With r2SCAN, we obtain for MnFeSi2 (space group Fm-3m) a volume of 10 Å³ per atom. With HSE06, we obtain for ζ-V2O5 (space group C2/m) a volume of 13 Å³ per atom. As measured, V2O5 (Pmmn) has a volume of 12.91 Å³/atom (diffraction). With r2SCAN, we obtain for In4Se3S3 (space group I41md) a volume of 26 Å³ per atom. With r²SCANh, we obtain for triclinic lutetium silver bismuth oxide Lu15AgBi16O48 (space group P1) a volume of 15 Å³ per atom. Calculations on orthorhombic intermetallic NdPt3Be2 (space group Pnma) with r2SCAN yield a volume of 17 Å³ per atom. Calculations on monoclinic potassium thallium uranium oxide KTl7U2O10 (space group Cm) with r2SCAN yield a volume of 19 Å³ per atom. With r2SCAN, we obtain for cubic calcium hafnium oxide Ca6HfO8 (space group Fm-3m) a volume of 14 Å³ per atom. With r2SCAN, we obtain for hexagonal intermetallic LiNiBi (space group P-62m) a volume of 18 Å³ per atom. Calculations on monoclinic barium praseodymium lutetium oxide BaPr2Lu2O7 (space group P21) with r2SCAN yield a volume of 16 Å³ per atom. With r²SCAN+rVV10, we obtain for La2Se3 (space group Pnma) a volume of 28 Å³ per atom. Calculations on orthorhombic intermetallic VRh2 (space group Immm) with r2SCAN yield a volume of 14 Å³ per atom. With r2SCAN, we obtain for tetragonal ZnSb2O6 (space group P42/mnm) a volume of 11 Å³ per atom. In the lab, it shows a volume of 11.19 Å³/atom (diffraction). Calculations on cubic yttrium thorium nitride Y15ThN16 (space group Im-3m) with r2SCAN yield a volume of 15 Å³ per atom. Calculations on Cs2Ir5O10 (space group C2/m) with r2SCAN yield a volume of 17 Å³ per atom. With HSE06, we obtain for hexagonal LiPb3SiSe4I3 (space group P63) a volume of 32 Å³ per atom. With r²SCAN+rVV10, we obtain for tetragonal intermetallic CsRh2In2 (space group P4/nmm) a volume of 25 Å³ per atom. Calculations on tetragonal magnesium tantalum oxide MgTa2O6 (space group P42/mnm) with r2SCAN yield a volume of 11 Å³ per atom. Measurements on MgTa2O6 (P42/mnm) find a volume of 11.38 Å³/atom (diffraction). With PBEsol, we obtain for tetragonal thorium magnesium aluminum silicide ThMgAl44Si14 (space group P4/m) a volume of 16 Å³ per atom. Calculations on trigonal B13C3N12 (space group P-3m1) with r2SCAN yield a volume of 9 Å³ per atom. Calculations on cubic intermetallic KBa12Ir4 (space group Im-3) with r²SCAN+rVV10 yield a volume of 47 Å³ per atom. With r2SCAN, we obtain for cubic cesium tantalum vanadium nitride Cs8Ta5V3N16 (space group P-43m) a volume of 20 Å³ per atom. With r2SCAN, we obtain for Pb7BiTe8 (space group Fm-3m) a volume of 35 Å³ per atom. With r²SCAN+rVV10, we obtain for orthorhombic LaBiO2Te (space group Cmcm) a volume of 21 Å³ per atom. With HSE06, we obtain for orthorhombic calcium titanium oxide CaTi2O4 (space group Cmcm) a volume of 11 Å³ per atom. In experiments on CaTi2O4 (Cmcm), the volume is 10.87 Å³/atom (diffraction).